Simulation summary

wurtzite AlSb (P63mc) by GW (G₀W₀@PBE) -> calculated direct band gap 1.561 eV [lab value: AlSb (F-43m): smallest direct gap = 2.22 eV (300 K, optical)]
orthorhombic BiYO3 (Pmm2) by PBE+D3(BJ) -> calculated direct band gap 1.787 eV [lab value: BiYO3 (defective fluorite-type cubic, Fm-3m): smallest direct gap = 3.6 eV (film, spectroscopic ellipsometry and optical transmission)]
trigonal Te (P3121), +1% biaxial strain in the (0001) plane by GW (G₀W₀@PBEsol) -> calculated direct band gap 0.544 eV [lab value: unstrained Te (P3121): band gap = 0.33 eV]
wurtzite ZnS (P63mc) by SCAN -> calculated direct band gap 2.571 eV [lab value: band gap = 3.91 eV (2H, 2 K, gap at Gamma)]